{"compound": "YInS3", "space_group": "No. 62", "method": "r2SCAN", "average volume per atom [Å^3/atom]": 22.1}
{"compound": "Ag3Bi", "space_group": "No. 59", "method": "MACE-MPA-0 (machine-learned potential)", "average volume per atom [Å^3/atom]": 21.5}
{"compound": "fluorite-type PtIn2", "system": "under biaxial strain of -1.2% in the (111) plane", "method": "LDA", "average volume per atom [Å^3/atom]": 20.9, "experiment": "unstrained PtIn2 (Fm-3m): volume 21.48 Å³/atom (diffraction)"}
{"compound": "CaAgCuSi2", "space_group": "No. 119", "system": "at 4.5 gigapascals", "method": "HISS", "average volume per atom [Å^3/atom]": 17.0}
{"compound": "NbW2AlN4", "space_group": "No. 156", "method": "PET-OMat-S (machine-learned potential)", "average volume per atom [Å^3/atom]": 11.9}
{"compound": "TiWSTe3", "space_group": "No. 8", "method": "r2SCAN+rVV10", "average volume per atom [Å^3/atom]": 24.7}
{"compound": "anhydrous magnesium sulfate (MgSO4)", "space_group": "No. 82", "system": "[001] axis strained uniaxially by -0.5%", "method": "PET-OMat-S (machine-learned potential)", "average volume per atom [Å^3/atom]": 17.8, "experiment": "unstrained MgSO4 (Pnma): volume 11.30 Å³/atom (4 K, diffraction)"}
{"compound": "Sc2PBi", "space_group": "No. 194", "system": "at 1.5 gigapascals", "method": "r2SCAN", "average volume per atom [Å^3/atom]": 22.2}
{"compound": "SrIn2P2", "space_group": "No. 166", "method": "r2SCAN", "average volume per atom [Å^3/atom]": 26.4, "experiment": "SrIn2P2 (P63/mmc): volume 25.86 Å³/atom (90 K, diffraction)"}
{"compound": "TaTi2Mo3Al2", "space_group": "No. 5", "method": "SevenNet-l3i5 (machine-learned potential)", "average volume per atom [Å^3/atom]": 15.9}
{"compound": "SrPdRuGe2", "space_group": "No. 119", "method": "HSE06", "average volume per atom [Å^3/atom]": 19.2}
{"compound": "Ga2SbSe", "space_group": "No. 12", "method": "HISS", "average volume per atom [Å^3/atom]": 21.8}
{"compound": "HfTi2SiC4", "space_group": "No. 156", "system": "under biaxial strain of -0.8% in the (0001) plane", "method": "r2SCAN", "average volume per atom [Å^3/atom]": 12.9}
{"compound": "potassium hexafluoroarsenate(V) (KAsF6)", "space_group": "No. 148", "system": "[0001] axis strained uniaxially by -3%", "method": "PBEsol", "average volume per atom [Å^3/atom]": 14.4, "experiment": "unstrained KAsF6 (R-3): volume 14.17 Å³/atom (291 K, diffraction)"}
{"compound": "L1₂-ordered Pd3Ag", "system": "under biaxial strain of -0.75% in the (001) plane", "method": "PBEsol", "average volume per atom [Å^3/atom]": 14.9}
{"compound": "molybdenum dinitride (MoN2)", "space_group": "No. 187", "system": "at 16 gigapascals", "method": "vdW-DF-cx", "average volume per atom [Å^3/atom]": 9.0}
{"compound": "τ-MnAl", "space_group": "P4/mmm", "system": "-0.8% biaxial strain in the (110) plane", "method": "r2SCAN", "average volume per atom [Å^3/atom]": 13.3}
{"compound": "CaInAsO", "space_group": "No. 186", "method": "MS-PBEl", "average volume per atom [Å^3/atom]": 22.0}
{"compound": "PbWF6", "space_group": "No. 225", "method": "PET-MAD-S 1.6 (machine-learned potential)", "average volume per atom [Å^3/atom]": 21.8}
{"compound": "BaCaIn2N2", "space_group": "No. 74", "method": "WC", "average volume per atom [Å^3/atom]": 20.9}
{"compound": "RbCa2Cl5", "space_group": "Immm", "method": "LDA", "average volume per atom [Å^3/atom]": 25.0}
{"compound": "Ca4PCl5", "space_group": "No. 12", "method": "r2SCAN", "average volume per atom [Å^3/atom]": 27.5}
{"compound": "ZnGa2SiN4", "space_group": "No. 25", "method": "LDA", "average volume per atom [Å^3/atom]": 10.7}
{"compound": "GaTaO4", "space_group": "I41md", "method": "r2SCAN+D3(BJ)", "average volume per atom [Å^3/atom]": 10.8}